Ti2ZnGe3 (Amm2), +1% biaxial strain parallel to (100) / HSE12s / density of states N(E) averaged over approximately EF ± 0.2 eV: 0.384 states/eV per atom / energy relative to the unstrained structure: 2.115 meV/atom / ⟨σ∥⟩ (tension positive): 2.124 GPa
B4 zinc monoxide, -0.8% biaxial strain parallel to (10-10) / AM05 / average volume per atom: 11.7 Å³ per atom [measured: unstrained ZnO (P63mc): volume 11.90 Å³/atom (293 K, diffraction)]
Zn6SeTe5 (R3) / DFT-PBEsol / incompressibility: 52 GPa
CdSbS2Br (C2/m) / DFT-PBEsol / theoretical direct gap Eg,dir: 1.583 eV
BaSr3AsGe3 (Pmm2) / PET-MAD-S 1.6 (machine-learned potential) / shear modulus (VRH average): 24.67 GPa / Hill-averaged Young's modulus: 61.17 GPa / Voigt-Reuss-Hill Poisson ratio ν_VRH: 0.240 / polycrystalline longitudinal sound velocity: 3.866 km/s / vt (polycrystal): 2.262 km/s / ΘD (elastic): 240.8 K
Sn3TeSeI2 (Cm) / DFT-PBEsol / average electron effective mass: 0.49 m₀
In4AlGaN6 (Pm), uniaxial [100] strain of +2% / PET-OMat-S (machine-learned potential) / energy relative to the unstrained structure: 3.304 meV/atom / uniaxial tensile stress (negative in compression): 3.740 GPa
SnGe (P-6m2) / DFT-PBEsol / density of states N(E) averaged over approximately EF ± 0.2 eV: 0.053 states/eV per atom
orthorhombic tridymite (silicon(IV) oxide) (C2221), +0.5% biaxial strain parallel to (001) / DFT-PBEsol / energy relative to the unstrained structure: 0.140 meV/atom / ⟨σ∥⟩ (tension positive): 0.299 GPa
Pb2SnS2Te (P-3m1), pressurized to 6 GPa / hybrid DFT (HSE06) / theoretical direct gap Eg,dir: 0.176 eV
CoPdB2 (Amm2) / PBEsol+SOC / density of states N(E) averaged over approximately EF ± 0.2 eV: 0.520 states/eV per atom
Ba2CdTe2F2 (P-4m2) / LAK / theoretical direct gap Eg,dir: 2.385 eV
K2ThSb2 (P-3m1) / MS1 / theoretical band-gap energy: 1.00 eV
CdSnPSb (I212121) / DFT (r2SCAN) / formation energy: -0.08 eV/atom
Pb5ZnS3Se3 (R3) / DD-RSH-CAM / theoretical direct gap Eg,dir: 2.200 eV
LuNiAs (P63/mmc) / DFT-PBEsol / shear modulus (VRH average): 56.15 GPa / Hill-averaged Young's modulus: 146.4 GPa / elastic modulus C11: 240.6 GPa / elastic modulus C12: 121.9 GPa / elastic modulus C13: 80.71 GPa / elastic modulus C33: 136.2 GPa